Task: estimate the rSCAN result for Zn4S3Se [P3m1].
Answer: calculated band gap 2.25 eV

Task: estimate the LDA result for Hg4S3Te [I-42m] (I-42m order).
Answer: calculated band gap 0.00 eV

Task: estimate the HSE06@PBE result for β-gallium(III) selenide (ε_biax = -1.5% in the (100) plane, all other strains zero).
Answer: calculated band gap 1.81 eV
In experiments on unstrained Ga2Se3 (β, Cc), the band gap is 1.98 eV (300 K, electrical).

Task: estimate the PBE0 result for Al₄SbAs₃ [P-43m, no. 215] (+0.75% biaxial strain parallel to (001)).
Answer: calculated band gap 2.05 eV

Q: What does GW (G0W0@PBE) give for Cu₂InAlO₄ [P-3m1, no. 164] (using the Cu₂GaAlO₄ cell parameters)?
A: The calculated band gap is 2.00 eV.

Q: What does HSE06@PBE give for Cs2AgBiBr6 [Fm-3m] (-0.75% uniaxial strain along [111])?
A: The calculated band gap is 2.03 eV.
Measurements on unstrained Cs2AgBiBr6 (cubic double perovskite, Fm-3m) find a band gap of 2.12 eV (single crystal, 300 K, UV-visible absorption).

Task: estimate the PBE result for La₃In [P6₃/mmc, no. 194].
Answer: calculated band gap 0.00 eV
In the lab, La3In (Pm-3m) shows a band gap of 0 eV (a metal, no gap).

Q: What does LAK give for GeCO₄ [Cc, no. 9]?
A: The calculated band gap is 5.09 eV.

Q: What does LDA give for GaB₃N₂P₂ [Pmm2, no. 25]?
A: The calculated band gap is 0.46 eV.

Q: What does PBE+D3 give for K₄CdP₂ [R-3m, no. 166]?
A: The calculated band gap is 0.91 eV.

Task: estimate the PBE result for YCd₄SbO₄ [P4/mmm, no. 123] (external pressure of 7.5 GPa).
Answer: calculated band gap 0.16 eV

Q: What does r2SCANh give for KTiAsCl₂ [P-6m2, no. 187]?
A: The calculated band gap is 0.43 eV.